First-principles data

WMoGeSi3 (Amm2)
functional: PET-OMat-S (machine-learned potential)
volume: 14 Å³ per atom

B3Al3N4P2 (Cm, monoclinic)
functional: vdW-DF-C09
hole mass (harmonic mean over directions): 1.095 m_e

CsCl-type LaHg (Pm-3m)
functional: PBE
elastic constant C44: 24.31 GPa
Poisson's ratio (Hill average): 0.353
longitudinal speed of sound in a polycrystal: 2.757 km/s
transverse speed of sound in a polycrystal: 1.314 km/s
elastic Debye temperature: 141.5 K

Cd3HgS2Se2 (Pmm2), +1.5% biaxial strain in the (100) plane, other dimensions held
functional: B3LYP
computed band gap: 1.4 eV

wurtzite BAs (P63mc)
functional: PBE
formation energy: 0.0 eV per atom

Li4MnVO6 (lithium manganese vanadium oxide) (C2/c, monoclinic)
functional: PBE+U
volume: 9 Å³ per atom

Mn3Co2NiSi6 (Cmmm)
functional: r2SCAN
net magnetic moment: 0.4 μB per atom

B2 NiAl (Pm-3m, cubic)
functional: r2SCAN
remark: without LO-TO splitting
highest zone-center phonon frequency: 310 cm⁻¹

BaPb2Sn3O9 (barium lead tin oxide) (P4/mmm, tetragonal)
functional: MACE-MPA-0 (machine-learned potential)
volume: 14 Å³ per atom

Ag3Cu2NiSn2 (Pm)
functional: PET-OMat-S (machine-learned potential)
shear modulus (Hill average): 23.72 GPa
Young's modulus (Hill average): 65.17 GPa

LaLuN2 (lanthanum lutetium nitride) (P4/mmm, tetragonal)
functional: MACE-MPA-0 (machine-learned potential)
volume: 16 Å³ per atom

WPtS2Te2 (Cm)
functional: PET-MAD-S 1.6 (machine-learned potential)
volume: 23 Å³ per atom

CuGaW2O8 (P2), -1.2% uniaxial strain along [001]
functional: r2SCAN
lattice constant a: 4.628 Å
lattice constant b: 5.674 Å
lattice constant c: 4.866 Å
density: 8.173 g/cm³
mean distance to the nearest neighbour: 1.875 Å
shortest distance from Cu to its first shell of neighbours: 2.048 Å

intermetallic PdCo3 (R-3m, rhombohedral), biaxially strained by -0.75% in the (0001) plane
functional: MEAM (force field)
energy relative to the unstrained cell: 1.598 meV/atom
mean in-plane stress, positive in tension: -2.861 GPa

Mg2Sc2AlGaO8 (Pm, monoclinic), uniaxial [100] strain of -0.8%
functional: LDA
remark: doubtful: the differences between the cells may be largely numerical noise or rounding
mean electron effective mass: 0.46 electron masses

ordered Ga0.25Al0.75As (Amm2, orthorhombic), biaxially strained by +1.2% in the (100) plane
functional: PET-MAD-S 1.6 (machine-learned potential)
lowest optical phonon at the zone centre (negative if imaginary): 68.35 cm⁻¹

Ru3Co2Al5 (P2/m), +0.5% uniaxial strain along [100]
functional: PBE
volume: 13 Å³ per atom

spinel MnRh2O4
functional: CHGNet 0.3.0 (machine-learned potential)
volume: 12 Å³ per atom

V3Ti2Ge3 (vanadium titanium germanide) (P6_3/mcm, hexagonal)
functional: PET-OMat-S (machine-learned potential)
lowest optical phonon at the zone centre (negative if imaginary): 64.83 cm⁻¹

zinc-blende ZnS (F-43m)
functional: rev-vdW-DF2
remark: doubtful: it includes the strain energy of another functional's geometry
energy relative to the R3m structure: -2.90 meV/atom

tetragonal WSi2 (I4/mmm), +2% biaxial strain in the (001) plane, other dimensions held
functional: PBE
density of states within about 0.2 eV of the Fermi level: 0.093 states/eV per atom
energy relative to the unstrained cell: 16.64 meV/atom
mean in-plane stress, positive in tension: 9.671 GPa

AgVO3 (silver vanadium oxide) (Fd-3m, cubic)
functional: PBE
mean electron effective mass: 0.53 electron masses

ordered AlP0.25As0.75 (Amm2, orthorhombic), shear strain of +1.8% between the [001] and [010] directions
functional: PBEsol
remark: without LO-TO splitting
highest zone-center phonon frequency: 403 cm⁻¹

Ta2I (tantalum iodide) (C2/m, monoclinic)
functional: PW91
density of states within about 0.2 eV of the Fermi level: 0.918 states/eV per atom
mean Fermi velocity: 3.542 10⁵ m/s

layered LiCoO2 (R-3m, rhombohedral)
functional: MACE-MPA-0+D3(BJ) (machine-learned potential)
lowest optical phonon at the zone centre (negative if imaginary): 199.8 cm⁻¹

Pb2TiSnO6 (lead titanium tin oxide) (Fm-3m, cubic)
functional: LDA
volume: 12 Å³ per atom

α-MoTe2, uniaxial [11-20] strain of +0.5%
functional: HSE06
computed smallest direct gap: 1.395 eV
observed: unstrained MoTe2 (P63/mmc): smallest direct gap = 1.03 eV (room-temperature photoluminescence)

Mn2Co3Ni3 (Pmm2)
functional: PBEsol
formation energy: 0.0 eV per atom

Al2O3 (R-3)
functional: PBE+D3
computed band gap: 5.7 eV
observed: Al2O3 (α, R-3c): band gap = 8.8 eV (direct)

PNbO4 (Cmmm)
functional: PBEsol
formation energy: -2.1 eV per atom

K2BiNbO6 (potassium bismuth niobium oxide) (Fm-3m, cubic), same cell size and shape as K2TaNbO6
functional: r2SCAN
computed band gap: 1.4 eV

VReSe4 (vanadium rhenium selenide) (P-6m2, hexagonal), under 4.5 GPa pressure
functional: rev-vdW-DF2
lattice constant a: 3.243 Å
lattice constant c: 11.96 Å
density: 8.425 g/cm³
mean distance to the nearest neighbour: 2.488 Å
shortest distance from V to its first shell of neighbours: 2.452 Å
longest distance from V to its first shell of neighbours: 2.452 Å